HISS predicts that tetragonal Cu2 Ga1 Mg1 (#123) ([100]–[001] shear strain: +2.4%) has a computed Eg of 0.00 eV.
HISS gives orthorhombic Al4 As1 P2 Sb1 (#25) a computed Eg of 1.38 eV.
DFT (PBEsol) predicts that orthorhombic Al1 In1 N2 (#31) has a computed Eg of 1.05 eV. When Al0.5In0.5N (alloy, wurtzite, P63mc) is measured, the optical gap is 2.56 eV (film, sputtered on sapphire, degenerate n-type 10^20-10^21 cm-3, Burstein-Moss shifted).
HSE06+D3(BJ) gives monoclinic Bi5 In1 S2 Se2 Te5 (#8) a computed Eg of 1.00 eV.
DFT (PBEsol) gives tetragonal Ba2 F1 In1 O3 (#129) (under biaxial strain of -2% in the (001) plane) a computed Eg of 2.28 eV. Experiment gives unstrained Ba2 F1 In1 O3 (P4/nmm) a band gap of 4.28 eV (powder, diffuse reflectance).
HSE06+D3(BJ) gives monoclinic C2 Cl4 S2 (#14) (at 3 GPa) a computed Eg of 4.12 eV.
hybrid DFT (HSE06) predicts that cubic Cr2 Rh1 (#227) has a computed Eg of 0.00 eV.
hybrid DFT (HSE06) gives hexagonal C1 Mg1 N2 (#194) (-1.2% [1-100] uniaxial strain) a computed Eg of 4.94 eV.
GW (G0W0 from r2SCAN) predicts that tetragonal O6 Sc2 Sr3 (#139) (fixed Sr3Al2O6 cell) has a computed Eg of 4.01 eV.
hybrid DFT (HSE06) predicts that hexagonal Cu6 Ga1 Zn1 (#187) has a computed Eg of 0.00 eV.
hybrid DFT (HSE06) predicts that Mg2Te3O (P21) has a computed Eg of 1.64 eV.
HSE06+D3(BJ) gives Ge2SSe3 (Cm) (-2.4% biaxial strain in the (001) plane) a computed Eg of 1.75 eV.
WC predicts that cubic Cu3 Ni1 P4 Ru4 (#215) has a computed Eg of 0.00 eV.
BLYP predicts that rhombohedral Ge1 Si1 (#146) has a computed Eg of 0.00 eV. In experiments on Si0.5Ge0.5 (alloy, amorphous), the optical gap is 1.45 eV (film, hydrogenated a-Si,Ge:H, about 50 at.% Ge, glow discharge, Tauc plot).
evGW0@r2SCAN predicts that trigonal C3 Si2 Ti1 (#156) has a computed Eg of 1.96 eV.
TM predicts that orthorhombic Al4 Nb1 Rh1 Ti2 (#47) has a computed Eg of 0.00 eV.
hybrid DFT (HSE06) gives hexagonal Hf1 N3 Ti1 Zr1 (#186) a computed Eg of 0.00 eV.
hybrid DFT (HSE06) predicts that GaSb-I (at 3 GPa) has a computed Eg of 1.06 eV. Experiment gives GaSb (zincblende, F-43m) at ambient pressure a band gap of 0.7 eV (300 K).
DFT (PBEsol) gives trigonal As1 Ga3 N2 (#156) a computed Eg of 0.00 eV.
hybrid DFT (HSE06) gives tetragonal Ge2 Mo3 Zr1 (#107) (fixed ZrTi3Ge2 cell) a computed Eg of 0.00 eV.
hybrid DFT (HSE06) predicts that trigonal Cu1 Ni1 Pd1 Sn2 (#156) has a computed Eg of 0.00 eV.
HISS gives monoclinic O8 Pt1 S1 Se1 (#8) (+1.6% (010) biaxial strain, out-of-plane dimension fixed) a computed Eg of 4.55 eV.
GAM predicts that trigonal Al1 In5 P4 Sb2 (#156) (+0.75% [1-100] uniaxial strain) has a computed Eg of 0.00 eV.
WC predicts that Sc2Te (P63/mmc) has a computed Eg of 0.00 eV.